1. Sr2ScSbO6 (space group R-3): r²SCAN (remark: without LO-TO splitting) highest Γ-point phonon frequency 786 1/cm
2. La4O (space group Pm-3m): PET-OMAD-S (machine-learned potential) (remark: without LO-TO splitting) highest Γ-point phonon frequency 265 1/cm
3. SC16 gallium arsenide, under biaxial strain of +2.25% in the (111) plane: bond-order (force field) (remark: without LO-TO splitting) highest Γ-point phonon frequency 310 1/cm [expt.: unstrained GaAs (F-43m): highest zone-centre phonon = 269.1 cm⁻¹ (polycrystal, 295 K, micro-Raman)]
4. Ga4Al2BSb7 (space group R3m): PET-OMAD-S (machine-learned potential) (remark: without LO-TO splitting) highest Γ-point phonon frequency 537 1/cm
5. ZnZrNi2 (space group P4/mmm), cell parameters taken from MgZrNi2: LDA (remark: without LO-TO splitting) highest Γ-point phonon frequency 177 1/cm
6. LiC2O2 (space group C2/m), +1% biaxial strain in the (010) plane: HSE06 (remark: without LO-TO splitting) highest Γ-point phonon frequency 1896 1/cm
7. Ba6MgZnO8 (space group R32): HISS+SOC (remark: without LO-TO splitting) highest Γ-point phonon frequency 666 1/cm
8. Sc2InN3 (space group Immm): r²SCAN (remark: without LO-TO splitting) highest Γ-point phonon frequency 559 1/cm
9. Au2In3Sn (space group R3m): PBEsol (remark: without LO-TO splitting) highest Γ-point phonon frequency 132 1/cm
10. Hg4SiGe3Te4 (space group P3m1), under biaxial strain of -0.75% in the (0001) plane: r²SCAN (remark: without LO-TO splitting) highest Γ-point phonon frequency 227 1/cm
11. Ga4AlAs2P3 (space group Imm2): PBEsol (remark: without LO-TO splitting) highest Γ-point phonon frequency 424 1/cm
12. vanadium monoselenide (space group P63/mmc): r²SCAN (remark: not the ground state; without LO-TO splitting) highest Γ-point phonon frequency 253 1/cm
13. GaAl5P3As3 (space group Pmm2): PET-OMAD-S (machine-learned potential) (remark: without LO-TO splitting) highest Γ-point phonon frequency 433 1/cm
14. CuSiNS (space group P63mc): BEEF-vdW (remark: without LO-TO splitting) highest Γ-point phonon frequency 1250 1/cm
15. CsNaSeF6 (space group P312): r²SCAN (remark: without LO-TO splitting) highest Γ-point phonon frequency 525 1/cm
16. Ti6Cd2Cu (space group Fmmm): r²SCAN (remark: without LO-TO splitting) highest Γ-point phonon frequency 284 1/cm
17. Y2InGa (space group Amm2): PBEsol (remark: without LO-TO splitting) highest Γ-point phonon frequency 184 1/cm
18. Mg2CdZn2Se5 (space group I-4m2): r²SCAN (remark: without LO-TO splitting) highest Γ-point phonon frequency 335 1/cm
19. Zr2N2Te (space group P63/mmc), +1% biaxial strain in the (0001) plane: r²SCAN (remark: without LO-TO splitting) highest Γ-point phonon frequency 614 1/cm
20. TaO (space group R-3m): HSE06 (remark: without LO-TO splitting) highest Γ-point phonon frequency 367 1/cm
21. Zr3Rh2AuAl3 (space group P-62m): PBEsol (remark: without LO-TO splitting) highest Γ-point phonon frequency 332 1/cm
22. Ga4SnSb2Te (space group I-42m): PBEsol (remark: without LO-TO splitting) highest Γ-point phonon frequency 232 1/cm
23. InAl3Sb2As2 (space group Cm), (010) in-plane biaxial strain of +1.6%, no out-of-plane cell relaxation: PBEsol (remark: without LO-TO splitting) highest Γ-point phonon frequency 333 1/cm
24. SiGe (space group Amm2), applied [100]–[001] shear of +4.5%: PET-MAD-S 1.6 (machine-learned potential) (remark: without LO-TO splitting) highest Γ-point phonon frequency 483 1/cm [expt.: Si0.5Ge0.5 (diamond-type random alloy, Fd-3m): highest zone-centre phonon = 490 cm⁻¹ (film, 300 K, Raman scattering)]
25. Pb6HfO8 (space group Fm-3m): HSE06 (remark: without LO-TO splitting) highest Γ-point phonon frequency 568 1/cm
26. GeH3Cl (space group Cmc21), at 1.5 GPa: HSE06+D3 (remark: without LO-TO splitting) highest Γ-point phonon frequency 2248 1/cm
27. barium digermanate (space group C2/c): HSE06 (remark: without LO-TO splitting) highest Γ-point phonon frequency 839 1/cm
28. MgCd2Zn3Te6 (space group Cm): MACE-MPA-0+D3(BJ) (machine-learned potential) (remark: without LO-TO splitting) highest Γ-point phonon frequency 258 1/cm
29. MgRuSn (space group Pmmm): HISS (remark: without LO-TO splitting) highest Γ-point phonon frequency 293 1/cm
30. L10 AuCu (space group P4/mmm), -2.4% strain along [001], no Poisson relaxation: PBEsol (remark: without LO-TO splitting) highest Γ-point phonon frequency 217 1/cm
31. Zr2NbTe2 (space group I4/mmm): rVV10 (remark: without LO-TO splitting) highest Γ-point phonon frequency 217 1/cm
32. NbFe2In (space group Fm-3m), (110) in-plane biaxial strain of +2%, no out-of-plane cell relaxation: HSE06 (remark: without LO-TO splitting) highest Γ-point phonon frequency 268 1/cm